Calculated properties

According to PBE, tetragonal Sr2MoNbO6 [#123] (on the lattice of Sr2MoVO6) has a density of states within about 0.2 eV of the Fermi level of 0.206 states/eV per atom.

At the r²SCAN+rVV10 level, monoclinic HfPdS4 [#10] shows a density of 5.586 g/cm³, a mean distance to the nearest neighbour of 2.443 Å, a lattice constant a of 5.728 Å, a lattice constant b of 3.590 Å, a lattice constant c of 5.973 Å and a β of the conventional cell of 91.35 °.

According to PBE, hexagonal Sr2AgAuBi2 [#187] has a calculated band gap of 0.00 eV.

According to HSE06@PBE, tetragonal LuAlN2 [#141] has a calculated smallest direct gap of 2.385 eV.

At the r2SCAN level, rhombohedral antimony arsenide [#160] shows a volume of 26.5 Å³ per atom. Experiment gives SbAs (R-3m) a volume of 25.35 Å³/atom (diffraction).

According to vdW-DF-cx, NaAg2 [Fd-3m] has a density of states within about 0.2 eV of the Fermi level of 0.277 states/eV per atom.

At the PBE level, Ru2Co [P-62m] shows a density of states within about 0.2 eV of the Fermi level of 1.247 states/eV per atom.

According to r2SCAN, tetragonal BaPbSn2O6 [#123] (+0.5% uniaxial strain along [001]) has a calculated band gap of 1.86 eV.

At the GFN1-xTB (tight binding) level, monoclinic FeTi2S2Se2 [#12] (remark: doubtful: it relaxed to a cell whose proportions differ from the given one's by over 8%) shows a calculated band gap of 0.00 eV.

According to PBE, rhombohedral GaLu3O6 [#146] has a density of 8.844 g/cm³, a mean distance to the nearest neighbour of 2.103 Å, a lattice constant a of 5.540 Å, a lattice constant c of 14.64 Å and a mean distance from the Lu site to its 6 nearest neighbours of 2.257 Å.

At the PBE+D3(BJ) level, hexagonal PtTe [#194] shows an energy of formation of -0.21 eV per atom.

At the HSE06@PBE level, orthorhombic CsLuSeTe [#25] shows a calculated band gap of 2.25 eV.

At the r2SCAN level, tetragonal Cd2HgS3 [#119] (+2% biaxial strain in the (001) plane, other dimensions held) shows an energy relative to the unstrained cell of 7.046 meV/atom and a mean in-plane stress, positive in tension of 2.318 GPa.

At the r²SCAN+D4 level, alpha-LiH2N shows a static permittivity of 6.2.

At the PBE+U level, orthorhombic LiFe2Ga3O8 [#53] shows a volume of 10.5 Å³ per atom.

According to LDA, monoclinic ordered GeS0.5Se0.5 [#11] (+0.75% uniaxial strain along [010]) has a hole mass (harmonic mean over directions) of 0.337 m_e, an energy relative to the unstrained cell of 0.251 meV/atom and a uniaxial stress, positive in tension of 0.541 GPa.